DFT results

hexagonal chromium disilicide, +0.75% biaxial strain in the (0001) plane; r2SCAN; volume 11.7 Å³ per atom [measured: unstrained CrSi2 (P6422): volume = 12.02 Å³/atom (diffraction)]
rhombohedral Lu₃InO₆ (R3̄, No. 148); r2SCAN; mean electron mass 0.39 electron masses
GeIBr2 (C2/m), at 1 GPa; PET-OMAD-S+D3(BJ) (machine-learned potential); volume 31.5 Å³ per atom
B5PAs4 (R3m); GW (G0W0@r2SCAN); calculated smallest direct gap 3.443 eV
Sc2TeS (R-3m), on the lattice of Y2TeS; PBEsol+U; density of states within about 0.2 eV of the Fermi level 0.534 states/eV per atom; mean Fermi velocity 2.376 10⁵ m/s
RuPd3Pt2Si3 (Amm2); PBEsol; lowest optical phonon at the zone centre (negative if imaginary) 53.37 cm⁻¹
trigonal BaPbAu₂As₂ (P3̄m1, No. 164); MVS; density of states within about 0.2 eV of the Fermi level 0.123 states/eV per atom
PdSiS4 (P2/m); RPA@r2SCAN (remark: doubtful: it includes the strain energy of another functional's geometry); energy of formation -0.57 eV per atom
monoclinic InCr₅S₈ (C2/m, No. 12); r2SCAN (remark: doubtful: it includes the strain energy of another functional's geometry); energy of formation -0.95 eV per atom
monoclinic In₅P₂Bi₂Sb (C2, No. 5); r2SCAN; mean distance from the Bi site to its 4 nearest neighbours 2.895 Å
tetragonal KSrBi (P4/nmm, No. 129); r2SCAN; mean electron mass 0.19 electron masses
CsRbLi2Br4 (Imm2), +3.6% shear strain between [100] and [010]; HSE06; calculated band gap 5.31 eV
Na6CdSn2 (C2/m), -3% biaxial strain in the (100) plane; PBEsol+D3; density of states within about 0.2 eV of the Fermi level 0.170 states/eV per atom
Pt3Ni3Cd2 (Pmmm), no spin; r2SCAN; calculated band gap 0.00 eV
NiPt2Ge2 (P4/mbm), at 5 GPa; LAK; density of states within about 0.2 eV of the Fermi level 0.196 states/eV per atom
monoclinic Ta₅Ru (C2/m, No. 12), -1% biaxial strain in the (001) plane; r2SCAN; density of states within about 0.2 eV of the Fermi level 0.687 states/eV per atom; energy relative to the unstrained cell 4.139 meV/atom; mean in-plane stress, positive in tension -3.693 GPa
rhombohedral Ta₄Ge₃P (R3̄m, No. 166); WC (remark: doubtful: it includes the strain energy of another functional's geometry); energy of formation -0.12 eV per atom
triclinic C₄H₅N₃O₅ (P1̄, No. 2); HISS; calculated band gap 3.86 eV
cubic VInF₃ (Pm3̄m, No. 221); r2SCAN+rVV10; net moment 0.00 μB per atom
B11 TiAu, +2% biaxial strain in the (001) plane; BEEF-vdW; volume 17.7 Å³ per atom [measured: unstrained TiAu (Pm-3m): volume = 17.23 Å³/atom (diffraction)]
monoclinic Te₂BiAsCl₂ (Cm, No. 8); PET-MAD-S 1.6+D3(BJ) (machine-learned potential); bulk modulus 21 GPa
cubic CmPt₂ (Fd3̄m, No. 227), at 6 GPa; HSE06; calculated band gap 0.00 eV
tetragonal ordered InSb₂O₄Br₀.₅Cl₀.₅ (I4/mmm, No. 139); PBEsol; energy of formation -1.44 eV per atom
rhombohedral NaClF₆ (R3̄, No. 148); PET-MAD-S 1.6+D3(BJ) (machine-learned potential); elastic constant C44 14.07 GPa; Poisson's ratio (Hill average) 0.366; longitudinal speed of sound in a polycrystal 3.512 km/s; transverse speed of sound in a polycrystal 1.617 km/s; elastic Debye temperature 235.7 K